First-principles data

formula	symmetry	experiment	functional	result
monoclinic lead magnoniobate (Pb3MgNb2O9)	Cm	Pb3MgNb2O9 (alloy, Pm-3m): band gap 3.41 eV (spectroscopic ellipsometry)	r2SCAN meta-GGA	calculated energy gap 2.66 eV
CaY2Zn2	P4/mbm	-	r2SCAN meta-GGA	real part ε_1 of the complex permittivity for 633 nm light -7.1; Im(ε) at 633 nm 11